Crystal; Symmetry; System; Functional; Remark; Result; lab value
ordered Ta0.5Nb0.5N; P4/mmm; -; DFT-PBEsol; doubtful; density of states within about 0.2 eV of the Fermi level 0.469 states/eV per atom; -
Ta2WMo2; Fmmm; under biaxial strain of +3% in the (001) plane, other dimensions fixed; DFT-PBE; -; density of states within about 0.2 eV of the Fermi level 0.588 states/eV per atom; -
SrN2 (strontium diazenide); I4/mmm; -; rev-vdW-DF2; -; "density of states within about 0.2 eV of the Fermi level 0.520 states/eV per atom; mean Fermi velocity 5.092 10⁵ m/s"; -
FeRhGe; P-62m; applied [11-20]–[1-100] shear of +6.75%; DFT-PBEsol; -; "density of states within about 0.2 eV of the Fermi level 0.713 states/eV per atom; spin polarisation near the Fermi level -60.73 %; largest spin moment on one atom 2.691 μB; energy relative to the unstrained cell 10.22 meV/atom; shear stress 3.457 GPa"; -
AlAgCu2; P-3m1; fixed NiAgCu2 cell; WC; doubtful; density of states within about 0.2 eV of the Fermi level 0.288 states/eV per atom; -
NbWCN; Pmm2; +2.25% shear strain between [010] and [001]; DFT-PBEsol; -; density of states within about 0.2 eV of the Fermi level 0.118 states/eV per atom; -
CoZnTe2; P-3m1; uniaxial strain ε = -1.5% along [11-20]; AM05; -; "density of states within about 0.2 eV of the Fermi level 0.685 states/eV per atom; mean Fermi velocity 4.488 10⁵ m/s; energy relative to the unstrained cell 1.023 meV/atom; uniaxial stress, positive in tension -1.105 GPa"; -
Sn2SbBr; P-6m2; fixed Sn2SbCl cell; DFT (LDA); -; "density of states within about 0.2 eV of the Fermi level 0.114 states/eV per atom; Poisson's ratio (Hill average) 0.387; longitudinal speed of sound in a polycrystal 3.387 km/s; transverse speed of sound in a polycrystal 1.455 km/s; elastic Debye temperature 159.5 K"; -
PdIn; Pm-3m; -; DFT-r2SCAN; -; "density of states within about 0.2 eV of the Fermi level 0.314 states/eV per atom; mean Fermi velocity 11.07 10⁵ m/s"; -
anti-CdI2-type tantalum hemicarbide; -; under biaxial strain of -0.5% in the (0001) plane; DFT (LDA); doubtful: the k-mesh, or the interpolation on it, may be too coarse; "density of states within about 0.2 eV of the Fermi level 0.230 states/eV per atom; mean Fermi velocity 3.951 10⁵ m/s"; -
Ta2Nb2VN5; C2/m; -; DFT-PBEsol; -; density of states within about 0.2 eV of the Fermi level 0.466 states/eV per atom; -
Sr2SnNbO6; P4/mmm; -; DFT-PBE; -; "density of states within about 0.2 eV of the Fermi level 0.302 states/eV per atom; shear modulus (Hill average) 73.81 GPa; Young's modulus (Hill average) 181.3 GPa; elastic constant C11 238.9 GPa; elastic constant C12 30.55 GPa; elastic constant C13 54.86 GPa"; -
Hf2AlTiC4; Pmmm; uniaxial strain ε = +1% along [100]; WC; -; density of states within about 0.2 eV of the Fermi level 0.325 states/eV per atom; -
LaTe; P63mc; -; DFT (LDA); doubtful: it relaxed to a cell whose proportions differ from the given one's by over 8%; "density of states within about 0.2 eV of the Fermi level 1.641 states/eV per atom; mean Fermi velocity 1.918 10⁵ m/s; energy relative to the rocksalt structure 700.4 meV/atom"; -
PtPd3Ge4; Pm; -; DFT-PBE; -; density of states within about 0.2 eV of the Fermi level 0.315 states/eV per atom; -
CoNi2Pd; P3m1; -; DFT (LDA); -; "density of states within about 0.2 eV of the Fermi level 1.392 states/eV per atom; mean Fermi velocity 2.458 10⁵ m/s; spin polarisation near the Fermi level -74.81 %; largest spin moment on one atom 1.858 μB"; -
full-Heusler LiIrGa2; -; under biaxial strain of +3% in the (001) plane; DFT (LDA); -; "density of states within about 0.2 eV of the Fermi level 0.409 states/eV per atom; mean Fermi velocity 7.671 10⁵ m/s"; -
GeNbCSn; R3m; -; DFT (LDA); -; "density of states within about 0.2 eV of the Fermi level 0.451 states/eV per atom; mean Fermi velocity 6.724 10⁵ m/s"; -
tetrataenite (NiFe); -; uniaxial strain ε = -1.5% along [001]; DFT-PBE; -; "density of states within about 0.2 eV of the Fermi level 0.643 states/eV per atom; mean Fermi velocity 4.587 10⁵ m/s; spin polarisation near the Fermi level -48.39 %; largest spin moment on one atom 2.650 μB; energy relative to the unstrained cell 1.622 meV/atom; uniaxial stress, positive in tension -3.022 GPa"; unstrained Fe0.5Ni0.5 (alloy, Fm-3m): ordered moment = 2.54 μB (single crystal, for Fe, 300 K, disordered, neutron scattering)
CoNiGeSi; Pm; -; DFT-PBE; -; density of states within about 0.2 eV of the Fermi level 0.397 states/eV per atom; -
Li2NbOsS6; R-3; -; DFT-PBE; -; density of states within about 0.2 eV of the Fermi level 0.710 states/eV per atom; -
PbTiO2Te; I4mm; under 10 GPa pressure; DFT-PBE; -; density of states within about 0.2 eV of the Fermi level 0.265 states/eV per atom; -
NiCuAl2; P4/mmm; under biaxial strain of +4.5% in the (001) plane, other dimensions fixed; MS2; -; "density of states within about 0.2 eV of the Fermi level 0.272 states/eV per atom; mean Fermi velocity 8.610 10⁵ m/s"; -
beta-FeB; Pnma; +1% biaxial strain in the (001) plane; revPBE; -; "density of states within about 0.2 eV of the Fermi level 0.795 states/eV per atom; spin polarisation near the Fermi level -59.99 %; largest spin moment on one atom 1.290 μB"; unstrained FeB (Pnma): ordered moment = 1.1 μB (for Fe, 4 K, magnetisation)
Fe3WSb4; P2/m; -; SCAN; -; "density of states within about 0.2 eV of the Fermi level 0.552 states/eV per atom; spin polarisation near the Fermi level -24.25 %; largest spin moment on one atom 2.425 μB"; -
ordered Ge0.5Sn0.5V2C2; P3m1; -; AM05; doubtful; density of states within about 0.2 eV of the Fermi level 0.473 states/eV per atom; -
Ni2OS; P-6m2; under 10 GPa pressure; DFT-r2SCAN; -; density of states within about 0.2 eV of the Fermi level 0.489 states/eV per atom; -
La2PdNiSi4; Amm2; -; DFT-PBE; -; density of states within about 0.2 eV of the Fermi level 0.419 states/eV per atom; -
ordered Sb2SeS0.5Te1.5; Cm; under biaxial strain of +1.5% in the (010) plane; PBEsol+D3(BJ); doubtful: the average over energy may be far from the value at the Fermi level itself, and can even change the other way; density of states within about 0.2 eV of the Fermi level 0.164 states/eV per atom; -
Fe3Co3Ga2C; P4mm; under biaxial strain of +1% in the (001) plane; DFT-PBEsol; -; "density of states within about 0.2 eV of the Fermi level 0.695 states/eV per atom; spin polarisation near the Fermi level -57.46 %; largest spin moment on one atom 2.480 μB"; -
NbZrSiO6; P3m1; -; WC; -; density of states within about 0.2 eV of the Fermi level 0.632 states/eV per atom; -
ZrTaCN; P4/mmm; -; DFT-PBEsol; -; "density of states within about 0.2 eV of the Fermi level 0.321 states/eV per atom; mean Fermi velocity 8.881 10⁵ m/s"; -